Simulation summary

- GaSr2O4 (I4/mmm): PBEsol (remark: without LO-TO splitting) highest zone-center phonon frequency 612 cm⁻¹
- AgAuIn2 (Fm-3m): LDA+SOC density of states within about 0.2 eV of the Fermi level 0.406 states/eV per atom
- Mo2Sn2SSe7 (P3m1): rMS-RPBEl density of states within about 0.4 eV of the Fermi level 0.241 states/eV per atom
- boron nitride (BN) (P-6m2), uniaxial strain ∥ [0001]: +1%: r²SCAN+rVV10 (remark: without LO-TO splitting) highest zone-center phonon frequency 1375 cm⁻¹ [observed: unstrained BN (hexagonal, AA' stacking, P63/mmc): highest zone-centre phonon 1366 cm⁻¹ (Raman spectroscopy)]
- Ni2ScCaAs2 (P-3m1): PBEsol (remark: without LO-TO splitting) highest zone-center phonon frequency 287 cm⁻¹
- In2NAs (R3m), on the lattice of In2NP: vdW-DF-C09 density of states within about 0.2 eV of the Fermi level 0.168 states/eV per atom, mean Fermi velocity 3.725 10⁵ m/s
- TiNi (P2_1/m), uniaxial strain ∥ [100]: -1%: HISS volume 13.2 Å³ per atom [observed: unstrained TiNi (P21/m): volume 13.69 Å³/atom (diffraction)]
- Al2In3Sc3N8 (P2/m): PET-OMAD-S (machine-learned potential) volume 11.0 Å³ per atom
- RhIn2 (Cmc21), +3% uniaxial strain along [001]: HSE06 lowest optical phonon at the zone centre (negative if imaginary) 33.40 cm⁻¹
- Ni3C (R-3c), -1% uniaxial strain along [11-20]: r²SCAN density of states within about 0.2 eV of the Fermi level 0.625 states/eV per atom, energy relative to the unstrained cell 0.477 meV/atom, uniaxial stress, positive in tension -1.597 GPa
- Al8P4As3Sb (P3m1), -2.25% uniaxial strain along [11-20]: r²SCAN+SOC energy relative to the unstrained cell 4.504 meV/atom, uniaxial stress, positive in tension -2.888 GPa
- Ca2LaTaO6 (C2/m): PBEsol (remark: without LO-TO splitting) highest zone-center phonon frequency 764 cm⁻¹
- Cs2KAlCl6 (Fm-3m): r²SCAN computed smallest direct gap 5.449 eV
- Sn2CaS3 (I4/mmm): mTASK (remark: doubtful: the k-mesh, or the interpolation on it, may be too coarse) onset of strong absorption (10 per μm) 1.352 eV
- PbFe3Ge2 (P-6m2): PBEsol volume 15.5 Å³ per atom
- NiCuAg8 (Cmmm), -1.5% equibiaxial strain in (001): PET-OMAD-S (machine-learned potential) lowest optical phonon at the zone centre (negative if imaginary) 72.05 cm⁻¹
- SnFeRuZr (F-43m), uniaxial strain ∥ [110]: +2.4%, transverse dimensions constant: MACE-MPA-0 (machine-learned potential) lowest optical phonon at the zone centre (negative if imaginary) 166.8 cm⁻¹
- orthorhombic cesium lead bromide, uniaxial strain ∥ [100]: -2.4%: HSE06 computed band gap 3.66 eV
- K2MgGeCl6 (R-3): PBEsol volume 25.5 Å³ per atom
- PbSnGe3Si3 (Pm), +1.6% biaxial strain parallel to (001), zero out-of-plane strain: HSE06 computed smallest direct gap 0.175 eV
- CsLiGa2S4 (I-4): PET-OMAD-S (machine-learned potential) (remark: doubtful: the cell is unstable against strain in DFT) elastic constant C11 54.42 GPa, elastic constant C12 25.14 GPa, elastic constant C13 25.44 GPa, elastic constant C33 34.68 GPa, elastic constant C44 -51.45 GPa
- Sn2PbSe2Te (P3m1): r²SCAN formation energy -0.44 eV per atom
- Ag2AuPt (P-6m2): r²SCAN lattice constant a 2.846 Å, lattice constant c 9.502 Å, density 15.15 g/cm³, mean distance to the nearest neighbour 2.846 Å
- GeIBr (C2/m): vdW-DF2 volume 37.5 Å³ per atom
- Cd2Mg2Cs4AsP3 (Fmm2): PBEsol volume 28.8 Å³ per atom
- Ga2InGe (Pmmm): PBEsol (remark: doubtful: the k-mesh, or the interpolation on it, may be too coarse) density of states within about 0.2 eV of the Fermi level 0.430 states/eV per atom, mean Fermi velocity 9.395 10⁵ m/s
- Ag2La2SbP (P-6m2): r²SCAN formation energy -0.84 eV per atom
- Na2K2SSe (P4mm): HSE06 lattice constant a 4.661 Å, lattice constant c 7.585 Å, density 2.370 g/cm³, mean distance to the nearest neighbour 2.975 Å
- Sn3Cd5Se8 (R-3m), +1.5% equibiaxial strain in (0001): PBEsol lowest optical phonon at the zone centre (negative if imaginary) 39.52 cm⁻¹
- CuLaMgP2 (P3m1): HSE06 computed smallest direct gap 1.824 eV, hole mass (harmonic mean over directions) 0.349 m_e
- zincite (zinc oxide), sheared by +1.5% between the [0001] and [11-20] axes: PET-OMat-S+D3(BJ) (machine-learned potential) mean lattice thermal conductivity at 300 K 44.69 W/(m K), lattice thermal conductivity across the c axis at 300 K 42.41 W/(m K), lattice thermal conductivity along the c axis at 300 K 49.26 W/(m K), mean lattice thermal conductivity at 300 K with a single isotope of each element 49.66 W/(m K) [observed: unstrained ZnO (P63mc): thermal conductivity 60 W/(m K) (ceramic, 298 K, 0.5% porosity), thermal conductivity 54 W/(m K) (single crystal, along c, 300 K); unstrained ZnO (wurtzite, P63mc): thermal conductivity 60 W/(m K) (in the basal plane)]
- LiYS2 (I41/amd): PET-OMat-S (machine-learned potential) volume 20.6 Å³ per atom